Simulation summary

Compound & Space group & Case & Theory & Remark & V/N [Å³ per atom] & lab value \\
\hline
HfSnS2Se2 & Cm & - & MACE-MPA-0 (machine-learned potential) & - & 25.8 & - \\
RbFeVF6 & Imma & - & PBE+U & - & 16.6 & - \\
rock-salt VC & - & - & PBEsol & - & 8.7 & volume 9.14 Å³/atom (diffraction) \\
W3Mo & P2/m & - & PBE & - & 16.0 & - \\
Ta3NbO10 & Pm & +2% biaxial strain in the (001) plane & PBEsol & - & 14.1 & - \\
hcp Al & P63/mmc & - & PET-OMat-S (machine-learned potential) & - & 16.5 & Al (Fm-3m): volume 16.41 Å³/atom (diffraction) \\
Ta2O5 & Cmmm & started as Cmmm & PBEsol & - & 13.8 & Ta2O5 (Pmmm): volume 12.73 Å³/atom (diffraction) \\
Bi2Se & I41/amd & +0.5% uniaxial strain along [001] & PBEsol & - & 31.3 & - \\
BaAl4 & I4/mmm & - & PBE & - & 23.8 & - \\
Ba2RuCoO6 & P3m1 & - & PBE+U & - & 13.6 & - \\
body-centered cubic Au & - & - & EAM (force field) & - & 17.3 & Au (Fm-3m): volume 16.96 Å³/atom (diffraction) \\
NbW & Pm-3m & - & PBE & - & 16.9 & - \\
CoAl3 & P4/mmm & +0.8% biaxial strain in the (001) plane & PBEsol & - & 14.0 & - \\
Sn & Imma & -1.5% biaxial strain in the (001) plane & PBEsol & - & 26.1 & unstrained Sn (I41/amd): volume 27.06 Å³/atom (298 K, diffraction) \\
ScGaO3 & R3c & - & PBEsol & - & 10.6 & - \\
CuPt-ordered In2PAs & R3m & - & PET-OMat-S (machine-learned potential) & - & 28.0 & - \\
WVSeTe3 & P3m1 & - & rev-vdW-DF2 & - & 24.0 & - \\
Heusler TiFe2Sn & Fm-3m & -2.4% biaxial strain in the (001) plane & vdW-DF-cx & - & 13.1 & unstrained TiFe2Sn (Fm-3m): volume 13.96 Å³/atom (diffraction) \\
CSi3 & R-3m & - & LDA & - & 14.6 & - \\
MgCdZn2O4 & Pmm2 & -2% biaxial strain in the (100) plane & MACE-MPA-0 (machine-learned potential) & - & 13.1 & - \\
Mg5Zn2O7 & R-3m & -2.25% uniaxial strain along [11-20] & rigid-ion Morse (force field) & - & 9.3 & - \\
PbCd2SeTe2 & Cm & - & PBEsol & - & 34.2 & - \\
PdCo & R-3m & -0.75% biaxial strain in the (0001) plane & MACE-MPA-0 (machine-learned potential) & not the ground state & 13.3 & - \\
SiSe2 & P3121 & +1% biaxial strain in the (0001) plane & PET-OMat-S+D3(BJ) (machine-learned potential) & - & 25.0 & unstrained SiSe2 (Ibam): volume 28.28 Å³/atom (diffraction) \\